First-principles data

Task: estimate the DFT-r2SCAN result for digallium pentatelluride (Ga$_2$Te$_5$) [#87] ((001) biaxial strain, ε$_∥$ = +2.4%, ε$_⊥$ = 0).
Answer: theoretical lowest direct bandgap 1.484 eV
In experiments on Ga2Te5 (I4/m), the smallest direct gap is 1.36 eV (film, optical absorption corrected for scattering).

Q: What does DFT-r2SCAN give for ScNb$_2$Ru$_3$ [#123] (lattice parameters set to YNb$_2$Ru$_3$ values)?
A: The D(E) averaged from about 0.2 eV below to about 0.2 eV above E$_F$ is 0.828 states/eV per atom, the orientationally averaged unscreened plasma frequency is 4.134 eV, the ω$_p$ (basal plane) is 3.981 eV, the unscreened plasma frequency along c is 4.425 eV, the ρ × λ (directional average) is 11.19 10⁻¹⁶ Ω m² and the bulk resistivity × MFP, basal plane is 13.09 10⁻¹⁶ Ω m².

Task: estimate the DFT-PBEsol result for calcite-type zinc carbonate (at p = 6 GPa) (remark: without LO-TO splitting).
Answer: maximum zone-center phonon frequency (no LO-TO splitting) 1429 cm^-1
When ZnCO3 (R-3c) at ambient pressure is measured, the highest zone-centre phonon is 1408 cm⁻¹ (powder, Raman).

Q: What does DFT-r2SCAN give for V$_2$NbMo [#123] (remark: without LO-TO splitting)?
A: The maximum zone-center phonon frequency (no LO-TO splitting) is 280 cm^-1.

Task: estimate the TASK result for Ag$_2$CdSiS$_2$Se$_2$ [#42].
Answer: CBM effective mass 0.22 m_0

Q: What does DFT-r2SCAN give for ZrV2Mo3 [Cmmm]?
A: The theoretical E$_g$ is 0.0 eV.

Task: estimate the DFT (LDA) result for LaPdCuZn [#160].
Answer: volume 19 A^3/atom

Q: What does LAK give for ordered TaCuSiAs$_{0.5}$P$_{0.5}$ [#99]?
A: The D(E) averaged from about 0.2 eV below to about 0.2 eV above E$_F$ is 0.356 states/eV per atom.